With SevenNet-l3i5 (machine-learned potential), we obtain for BIn2Sb3 [I-4m2] an E_form of 0.22 eV atom⁻¹. Calculations on a neutral hafnium antisite on the titanium site (HfTi) in hafnium zirconium titanium nitride HfZr2TiN4 [I-4m2] (periodic cell with 32 atoms) with r²SCAN yield a DOS within ~0.4 eV of EF of 0.362 states/eV per atom. Calculations on the (10-10) surface of MgYRh [P-62m] (18.8 Å film) with r²SCAN yield a work function of 2.98 eV. Calculations on the (001) surface plane of sodium chromium fluoride NaCrF6 [Fm-3m] (8.1 Å thick film) with GGA-PBEsol yield a work function of 7.42 eV. With r2SCAN+D3(BJ), we obtain for an ultrathin sheet of BiSe4Te [P2/m] (1L nanosheet) a DOS within ~0.2 eV of EF of 0.539 states/eV per atom. With r²SCAN, we obtain for BaSrIrGa [Cm] a volume per atom of 35.1 Å^3/atom. With HSE12s, we obtain for intermetallic PdAuSn [I4mm] a calculated bandgap of 0.00 eV. Calculations on CdPbS2 [C2/m] with HSE yield a density of 6.791 g/cm3, a mean distance to the closest neighbouring atom of 2.709 Å, a unit-cell parameter a of 6.976 Å, a length of lattice vector b of 12.25 Å, a lattice constant c of 6.916 Å and a lattice angle β of the conventional cell of 107.7 deg. Calculations on the (10-10) surface of ZrNi3Zn2 [P-3m1] (3.6 Å film) with HSE yield a DOS within ~0.2 eV of EF of 0.254 states/eV per atom. With PET-OMat-S (machine-learned potential), we obtain for a neutral Cu vacancy (next to 4 Al, 2 Cu and 2 V) in VCu5Al2 [Pmmm] (32-atom cell, from the pure elements) a defect formation energy of 0.89 eV. Calculations on a (110)-oriented Cu2Ge3O8 surface [C2/m] (9.7 Å thick film) with HSE (remark: not the ground state) yield a surface energy per unit area of 1.03 J m-2. With HSE, we obtain for alpha-AgGaO2 [R-3m] a unit-cell parameter a of 2.997 Å, a lattice constant c of 18.56 Å, a density of 7.230 g/cm3, a mean distance to the closest neighbouring atom of 2.022 Å and an average distance from Ga to its 6 nearest neighbors of 1.997 Å. Experiment gives it a = 2.989, c = 18.534 Å (3-layer polytype, powder). With GGA-PBEsol, we obtain for a neutral rhodium antisite on the aluminum site (RhAl) in Al3CoCuHf3Rh [P-6] (pure-element reservoirs, 27-atom supercell) a defect formation energy of 0.14 eV. With DFT-LDA, we obtain for a (001)-oriented orthorhombic perovskite yttrium orthoscandate surface (8.1 Å thick film) an ionization potential (IP) of 6.25 eV. Calculations on the (11-20) surface plane of strontium copper selenide SrCu2Se2 [P-3m1] (6.2 Å thick film) with r²SCAN yield a calculated bandgap of 1.35 eV. Calculations on a sheet of Mo3Re2S7Te3 [Cm] (1 layer) with r2SCAN+D3(BJ) yield an E_form of -0.53 eV atom⁻¹. With HSE, we obtain for Ag substituting for Pd (next to 8 Pd, 2 Pt and 2 Rh) in RhPtPd6 [P4/mmm] (1 in 24) a DOS within ~0.4 eV of EF of 1.064 states/eV per atom. With DFT-LDA, we obtain for TaMoSi [Pnma] a calculated bandgap of 0.00 eV. With r²SCAN, we obtain for a neutral missing scandium atom (VSc) (site 1 of 2) in ordered Sc0.5Al0.5N [P2/m] (periodic cell with 24 atoms) a mean outward relaxation of the nearest neighbours around the defect of 0.091 Å and a largest displacement magnitude among host-lattice atoms of 0.131 Å. Calculations on intermetallic La3RuIn [P6_3/mmc] with GGA-PBEsol yield a DOS within ~0.2 eV of EF of 0.696 states/eV per atom, a G_VRH of 26.65 GPa, a Young's modulus (Voigt–Reuss–Hill average) of 67.06 GPa, an elastic modulus C11 of 79.93 GPa, an elastic modulus C12 of 27.88 GPa and an elastic modulus C13 of 26.27 GPa. With EV93, we obtain for intermetallic MgAgBi [P4/nmm] a DOS within ~0.2 eV of EF of 0.203 states/eV per atom. Calculations on a neutral H interstitial in Mn2FePdNi8 [Amm2] (24-atom cell) with DFT-LDA yield a DOS within ~0.4 eV of EF of 0.956 states/eV per atom, a near-EF spin polarization of -6.98 %, a total magnetic moment per cell of 28.18 μB and a maximum local spin moment of 3.347 μB. With rev-vdW-DF2, we obtain for tantalum on the yttrium site (TaY) in intermetallic MgYAg6 [C2/m] (substituted fraction x = 1/4) a DOS within ~0.4 eV of EF of 0.365 states/eV per atom. Calculations on a (100)-oriented intermetallic Sc2In3 surface [P4/m] (10.6 Å thick film) with r²SCAN yield a DOS within ~0.2 eV of EF of 0.806 states/eV per atom.